DFT results

Ni₃RuSi₈ (P4/mmm)
functional: SevenNet-l3i5 (machine-learned potential)
mean atomic volume: 13.8 Å^3/atom

NiIrGe₂ (Pmn2₁)
functional: revPBE
remark: doubtful: it includes the strain energy of another functional's geometry
E_form: -0.30 eV per atom

RuHfCa₂O₆ (C2/m)
functional: TPSS
net spin moment: 0.20 μB/atom

CoBrCl, sheet, +1.5% biaxial strain in its plane
functional: HSEsol
E_vac − E_VBM: 7.25 eV

ordered Ba₀.₅Ca₀.₅TiO₃ (I-42m), +2.4% biaxial strain in the (100) plane
functional: PET-MAD-S 1.6 (machine-learned potential)
mean atomic volume: 12.4 Å^3/atom

SnAg₃ (P-6m2), at 5 GPa
functional: PBE+D3
calculated band gap: 0.00 eV
measured: SnAg3 (Pmmn) at ambient pressure: band gap = 0 eV (a metal, no gap)

Cd2Sn2S3Te (Pmmm)
functional: WC
density of states N(E) averaged over approximately E_F ± 0.2 eV: 0.195 states/eV per atom

TaW2Mo (P2/m), +1% uniaxial strain along [010]
functional: SevenNet-0 (machine-learned potential)
ΔE vs. the undeformed cell: 0.717 meV per atom
σ (uniaxial, tension positive): 1.401 GPa

3R-LiTiS2 (R-3m)
functional: PBEsol
density: 3.224 g/cc
avg. NN distance r_NN: 2.468 Å
lattice parameter a: 3.406 Å
cell parameter along the c axis: 18.29 Å
average of the 6 shortest interatomic distances from the Ti site: 2.447 Å
measured: a = 3.53, c = 18.075 Å (3-layer polytype, powder)

ordered AlTe₀.₂₅Se₀.₂₅S₀.₅ (P3m1), on the lattice of Ga4TeSeS2
functional: PBE+D3(BJ)
avg. NN distance r_NN: 2.450 Å
average of the 4 shortest interatomic distances from the Al site: 2.481 Å

ordered Nb₀.₅Ta₀.₅Co (P4/mmm)
functional: PBE
net spin moment: 0.87 μB/atom

Al4Sb3P (P-43m), +2% uniaxial strain along [111]
functional: PBEsol
remark: without LO-TO splitting
ω_max(Γ): 359 cm^-1